Computed values

| formula | space group | case | theory | remark | result | experimental value |
|---|---|---|---|---|---|---|
| ordered Sn0.125Ge0.125Si0.75 | P-42m | biaxial ε_∥ = +2.4%, (001) plane | PET-OMAD-S (machine-learned potential) | - | lowest q = 0 optical phonon frequency ν_opt (minus sign if imaginary) 78.58 cm^-1 | - |
| In3AuAs4 | I-42m | - | DFT (r2SCAN) | - | computed VBM–CBM gap 0.00 eV | - |
| AuCuMnPt | Pmmm | - | PET-OMat-S (machine-learned potential) | - | average volume per atom 14.9 Å³/atom | - |
| Mg2Pd9Zn | P-3m1 | - | r2SCAN-L | - | formation energy -0.40 eV/atom | - |
| Ag2Mn | P4/nmm | - | hybrid DFT (HSE06) | not the ground state | net magnetization 1.49 μB/atom | - |
| InO7SbY2 | Ama2 | - | MACE-MPA-0 (machine-learned potential) | - | isotropic shear modulus μ (Hill approximation) 80.07 GPa; Young's modulus E in the Hill approximation 203.9 GPa; Hill-averaged Poisson ratio 0.273; polycrystalline longitudinal elastic wave velocity v_l 6.545 km s⁻¹; shear sound speed (polycrystalline) 3.655 km s⁻¹; Debye temperature Θ_D from the average sound velocity 511.9 K | - |
| Hg2Mg2Se3Te | R3m | biaxial ε_∥ = +2%, (11-20) plane | MACE-MPA-0 (machine-learned potential) | without LO-TO splitting | maximum zone-center phonon frequency (no LO-TO splitting) 278 cm^-1 | - |
| BiBr6CsSr | P312 | biaxial ε_∥ = +1.6%, (11-20) plane | DFT (r2SCAN) | without LO-TO splitting | maximum zone-center phonon frequency (no LO-TO splitting) 159 cm^-1 | - |
| HfPt2B2 | I4/mmm | - | BEEF-vdW | - | density of states within about 0.2 eV of the Fermi energy 0.351 states/eV per atom | - |
| Nb2WMo | Pmmm | - | DFT (r2SCAN) | - | average volume per atom 16.7 Å³/atom | - |
| ZrPt2Ag | P4/mmm | - | DFT (PBEsol) | - | elastic constant C13 128.3 GPa; elastic constant C33 353.5 GPa; elastic constant C44 73.72 GPa; intraband plasma frequency ω_p (isotropic average) 4.710 eV; in-plane Drude plasma frequency 5.166 eV; c-axis Drude plasma frequency 3.632 eV | - |
| Al2Se5 | I4/m | - | DFT (PBEsol) | - | lowest q = 0 optical phonon frequency ν_opt (minus sign if imaginary) 98.96 cm^-1; orientationally averaged electronic relative permittivity ε_r,∞ 10.21; directionally averaged long-wavelength refractive index 3.196; birefringence Δn (n_e − n_o) -0.804 | - |
| CdIn2MgPt2 | P-4m2 | - | HSEsol | - | average volume per atom 20.9 Å³/atom | - |
| ScAl2N3 | I-4m2 | - | DFT (PBEsol) | - | static ε_r 10.4 | - |
| ZrCo2Sb2 | I4/mmm | - | MACE-MPA-0 (machine-learned potential) | doubtful: it relaxed to a cell whose proportions differ from the given one's by over 8% | isotropic shear modulus μ (Hill approximation) 35.78 GPa; Young's modulus E in the Hill approximation 98.62 GPa; elastic constant C11 159.0 GPa; elastic constant C12 120.1 GPa; elastic constant C13 116.8 GPa; elastic constant C33 193.2 GPa | - |
| AlCoRhNi | Pmmm | - | rVV10 | doubtful: the cell and its end members may not have kept one structure | ΔH_mix relative to AlCo2Ni (P4/mmm) and AlRh2Ni (P4/mmm) 44.86 meV atom⁻¹ | - |
| Bi2KMg4Sb | P4/mmm | ε_[001] = +0.8%, uniaxial | DFT (r2SCAN) | without LO-TO splitting | maximum zone-center phonon frequency (no LO-TO splitting) 268 cm^-1 | - |
| copper monoiodide (CuI) | Cmme | - | r2SCAN+D3(BJ) | - | lowest q = 0 optical phonon frequency ν_opt (minus sign if imaginary) -58.58 cm^-1 | - |
| Al4Ir5Li | P4/mmm | fixed Ir5ZnAl4 cell | DFT (r2SCAN) | - | mean nearest-neighbour distance 2.563 angstrom; average distance from the Li site to its 14 nearest neighbors 2.724 angstrom | - |
| tetragonal perovskite barium lead oxide | - | biaxial ε_∥ = -2%, (100) plane | PBE0 | - | average volume per atom 15.1 Å³/atom | unstrained BaPbO3 (C2/m): volume = 15.47 Å³/atom (diffraction) |
| MgCd2HgTe4 | P-42m | at 3 GPa | HISS | - | lowest q = 0 optical phonon frequency ν_opt (minus sign if imaginary) 23.42 cm^-1 | - |
| HP-bismuth sesquioxide | - | biaxial ε_∥ = -0.8%, (0001) plane | DFT (PBEsol) | - | static ε_r 51.9 | unstrained Bi2O3 (P21/c): static permittivity = 18.2 (298 K, at 2 MHz) |
| Rb2AlH5 | P4/mmm | - | evGW0@r2SCAN | - | computed VBM–CBM gap 4.92 eV | - |
| MgO6Sn2Zn | Imm2 | - | rigid-ion Morse (force field) | doubtful: it relaxed to a cell whose proportions differ from the given one's by over 8% | frequency of the highest optical mode at Γ in the computed cell 867.3 cm^-1; ΔH_mix relative to ZnSnO3 (Amm2) and MgSnO3 (Amm2) 0.087 meV atom⁻¹ | - |
| GaAl3BAs5 | R3m | - | DFT (r2SCAN) | - | electron effective mass 0.11 m_e | - |
| Al3Ru2 | I4/mmm | - | PBEsol+SOC | - | density of states within about 0.2 eV of the Fermi energy 0.290 states/eV per atom | - |
| SrPdSn3 | I4mm | - | DFT (r2SCAN) | - | average volume per atom 26.3 Å³/atom | volume = 25.77 Å³/atom (diffraction) |
| FeNiS2 | P-4m2 | - | rVV10 | - | K_0 40 GPa | - |
| AsMoPTa | Imm2 | fixed TaNbAsP cell | DFT (PBEsol) | doubtful | intraband plasma frequency ω_p (isotropic average) 3.951 eV | - |
| AgMnO2 | P2/c | fixed NaMnO2 cell | DFT (PBEsol) | - | net magnetization 0.00 μB/atom | - |
| Ag2CaMg2 | I4/mmm | - | hybrid DFT (HSE06) | without LO-TO splitting | maximum zone-center phonon frequency (no LO-TO splitting) 266 cm^-1 | - |
| AlMg2NO2 | Cmc21 | - | MS1 | doubtful | m_h* (harmonic average over directions) 4.740 m_e | - |